{"formula": "Zr5SSe9", "sg": "P3m1", "case": "at 4.5 GPa", "xc": "LDA", "theoretical bandgap energy [eV]": 0.0}
{"formula": "monoclinic gold(III) chloride", "sg": "P2₁/c, No. 14", "xc": "PBEsol+D3(BJ)", "theoretical bandgap energy [eV]": 1.0}
{"formula": "1T-platinum disulfide", "xc": "HSE06+D3", "theoretical bandgap energy [eV]": 1.3, "lab value": "band gap 0.95 eV (layer-type structure)"}
{"formula": "rhombohedral Na₄HgP₂", "sg": "R3̄m, No. 166", "xc": "B3LYP", "theoretical bandgap energy [eV]": 2.1}
{"formula": "monoclinic CuSnO₂", "sg": "C2/m, No. 12", "case": "-4.5% biaxial strain in the (010) plane, other dimensions held", "xc": "HSE12", "theoretical bandgap energy [eV]": 2.3}
{"formula": "monoclinic CuPbS₃", "sg": "P2₁/m, No. 11", "xc": "rev-vdW-DF2", "theoretical bandgap energy [eV]": 0.0}
{"formula": "tetragonal PbCd₄Se₅", "sg": "I4̄, No. 82", "xc": "HSE06", "theoretical bandgap energy [eV]": 2.2}
{"formula": "hexagonal SnSSe", "sg": "P6₃mc, No. 186", "case": "+3% biaxial strain in the (0001) plane, other dimensions held", "xc": "HSE06", "theoretical bandgap energy [eV]": 1.4, "lab value": "SnSSe (alloy, P-3m1): band gap 1.59 eV (nanostructure, diffuse reflectance)"}
{"formula": "HfZrSe6", "sg": "Pm", "case": "on the lattice of HfZrS6", "xc": "HSE06+D3(BJ)", "theoretical bandgap energy [eV]": 0.0}
{"formula": "orthorhombic OsTl₂", "sg": "Fddd, No. 70", "xc": "HSE06", "theoretical bandgap energy [eV]": 0.0}
{"formula": "monoclinic ruthenium tetroxide", "sg": "C2/c, No. 15", "case": "+2% biaxial strain in the (001) plane", "xc": "DD-r2SCANH", "theoretical bandgap energy [eV]": 4.8}
{"formula": "chrysene (C₁₈H₁₂)", "case": "at 0.5 GPa", "xc": "HISS", "theoretical bandgap energy [eV]": 3.4, "lab value": "C18H12 (C2/c) at ambient pressure: optical gap 3.3 eV (20 K, transmission EELS)"}